BLYP predicts that CsCl-type TmZn has a stiffness matrix element C33 of 86.0 GPa, a stiffness matrix element C44 of 36.6 GPa and a stiffness matrix element C66 of 36.6 GPa. When TmZn (Pm-3m) is measured, the C44 is 52.2 GPa (300 K). DFT-LDA gives zinc-blende gallium monoarsenide (space group F4̄3m) a stiffness matrix element C33 of 117 GPa, a stiffness matrix element C44 of 58.6 GPa and a stiffness matrix element C66 of 58.6 GPa. When it is measured, the C44 is 59.4 GPa (zinc blende). vdW-DF-cx predicts that ilmenite magnesium titanium trioxide has a stiffness matrix element C33 of 263 GPa, a stiffness matrix element C44 of 80.5 GPa and a stiffness matrix element C66 of 93.4 GPa. PBE+U predicts that szomolnokite (FeSO₄·H₂O) (space group C2/c) has a stiffness matrix element C33 of 62.7 GPa, a stiffness matrix element C44 of 23.2 GPa and a stiffness matrix element C66 of 27.8 GPa. r²SCAN+U gives rutile FeF2 (space group P42/mnm) a stiffness matrix element C33 of 176 GPa, a stiffness matrix element C44 of 34.3 GPa and a stiffness matrix element C66 of 82.0 GPa. When it is measured, the C33 is 184 GPa (1.5 K). r²SCAN predicts that rhombohedral dibismuth triselenide has a stiffness matrix element C33 of 18.4 GPa, a stiffness matrix element C44 of 8.6 GPa and a stiffness matrix element C66 of 27.7 GPa. BLYP gives alpha-germanium a stiffness matrix element C33 of 87.8 GPa, a stiffness matrix element C44 of 48.3 GPa and a stiffness matrix element C66 of 48.3 GPa. As measured, it has a C44 of 67.7 GPa (diamond structure, 298 K). GGA-PBE predicts that YCu₂ (space group Imma) has a stiffness matrix element C33 of 120 GPa, a stiffness matrix element C44 of 15.2 GPa and a stiffness matrix element C66 of 16.0 GPa. PBE0 predicts that beryllium aluminium silicate (space group P6/mcc) has a stiffness matrix element C33 of 290 GPa, a stiffness matrix element C44 of 65.6 GPa and a stiffness matrix element C66 of 89.6 GPa. As measured, it has a C33 of 283.4 GPa (hexagonal, single crystal, 298 K), a C44 of 65.8 GPa (beryl, single crystal, 298 K) and a C66 of 97.25 GPa (beryl). GGA-PBE predicts that γ-CuBr (space group F-43m) has a stiffness matrix element C33 of 52.0 GPa, a stiffness matrix element C44 of 18.2 GPa and a stiffness matrix element C66 of 18.2 GPa. Experiment gives CuBr (F-43m) a C44 of 14.7 GPa. r²SCAN gives hcp Ho (space group P63/mmc) a stiffness matrix element C33 of 88.1 GPa and a stiffness matrix element C44 of 29.5 GPa. Measurements on it find a C33 of 81.1 GPa (hcp, 300 K) and a C44 of 25.92 GPa (α, hcp, single crystal, 300 K, adiabatic). r²SCAN0 predicts that rhombohedral LaAlO3 (space group R-3c) has a stiffness matrix element C33 of 430 GPa, a stiffness matrix element C44 of 134 GPa and a stiffness matrix element C66 of 115 GPa. Measurements on it find a C33 of 411 GPa (Brillouin scattering and ultrasound), a C44 of 121 GPa (Brillouin scattering and ultrasound) and a C66 of 93 GPa (Brillouin scattering and ultrasound).